Calculated properties

According to PBE+D3, Cu₂AsBr [R3m] (remark: without LO-TO splitting) has a top optical phonon of 282 cm-1.
At the PBEsol level, marcasite-type RuAs2 [Pnnm] (at 16 GPa) (remark: without LO-TO splitting) shows a top optical phonon of 339 cm-1.
At the PBEsol level, Ba2ZrTiO6 [Fm-3m] (remark: without LO-TO splitting) shows a top optical phonon of 771 cm-1.
According to PET-OMAD-S (machine-learned potential), In<sub>3</sub>B<sub>3</sub>Sb<sub>5</sub>As [P3m1] (remark: without LO-TO splitting) has a top optical phonon of 612 cm-1.
At the PBEsol level, Al<sub>3</sub>As<sub>2</sub>Sb [Imm2] (+1% biaxial strain in the (001) plane) (remark: without LO-TO splitting) shows a top optical phonon of 346 cm-1.
According to PBEsol, GeC3O8 [C2] (remark: without LO-TO splitting) has a top optical phonon of 1205 cm-1.
According to PET-OMat-S (machine-learned potential), Pd4Pt2Si3 [Amm2] (remark: without LO-TO splitting) has a top optical phonon of 380 cm-1.
According to PET-MAD-S 1.6 (machine-learned potential), Hf<sub>2</sub>Nb<sub>2</sub>CN<sub>3</sub> [R-3m] (remark: without LO-TO splitting) has a top optical phonon of 616 cm-1.
At the PBEsol level, B2 ScRu (-3% uniaxial strain along [110]) (remark: without LO-TO splitting) shows a top optical phonon of 233 cm-1.
At the LDA level, ordered CuIn<sub>0.5</sub>Ga<sub>0.5</sub>O<sub>2</sub> [P2/m] (-3% uniaxial strain along [100], other dimensions held) (remark: without LO-TO splitting) shows a top optical phonon of 729 cm-1.
According to PBE, rocksalt silver(I) chloride (+0.8% uniaxial strain along [001]) (remark: without LO-TO splitting) has a top optical phonon of 97 cm-1. As measured, unstrained AgCl (Fm-3m) has a highest zone-centre phonon of 119 cm⁻¹ (25 K, far-infrared reflection).
According to WC, Li<sub>2</sub>PbO<sub>2</sub> [C2/c] (remark: without LO-TO splitting) has a top optical phonon of 753 cm-1.
At the PBE level, a two-dimensional crystal of copper monoselenide (remark: without LO-TO splitting) shows a top optical phonon of 225 cm-1.
At the AM05 level, NaCaLaCl<sub>6</sub> [P312] (remark: without LO-TO splitting) shows a top optical phonon of 260 cm-1.
According to PBE, SnCdF<sub>4</sub> [R-3m] (remark: without LO-TO splitting) has a top optical phonon of 309 cm-1.
At the PBEsol level, ordered InP<sub>0.6</sub>As<sub>0.4</sub> [I-4m2] (remark: without LO-TO splitting) shows a top optical phonon of 318 cm-1.
According to PET-OMat-S (machine-learned potential), ordered Ta<sub>0.5</sub>Nb<sub>0.5</sub>W [C2/m] (remark: without LO-TO splitting) has a top optical phonon of 233 cm-1.
At the PET-OMat-S (machine-learned potential) level, PbSi5C6 [P3m1] (remark: without LO-TO splitting) shows a top optical phonon of 918 cm-1.
At the MACE-MPA-0 (machine-learned potential) level, ordered MgZr<sub>0.5</sub>Ti<sub>0.5</sub>O<sub>3</sub> [I4/m] (remark: without LO-TO splitting) shows a top optical phonon of 885 cm-1.
According to GFN1-xTB (tight binding), a two-dimensional crystal of MoSSe (+3% biaxial strain in its plane) (remark: without LO-TO splitting) has a top optical phonon of 357 cm-1.
According to PBEsol, ordered In<sub>0.5</sub>Al<sub>0.5</sub>N [Cm] (remark: without LO-TO splitting) has a top optical phonon of 699 cm-1.
At the r2SCAN level, CdHgTe2 [P3m1] (+1% uniaxial strain along [11-20]) (remark: without LO-TO splitting) shows a top optical phonon of 139 cm-1.
According to MACE-MPA-0 (machine-learned potential), Ga<sub>4</sub>Sb<sub>3</sub>Bi [Pmm2] (remark: without LO-TO splitting) has a top optical phonon of 197 cm-1.
At the SevenNet-0 (machine-learned potential) level, Sn<sub>2</sub>Zn<sub>3</sub>As<sub>2</sub>O<sub>2</sub> [I4/mmm] (remark: without LO-TO splitting) shows a top optical phonon of 457 cm-1.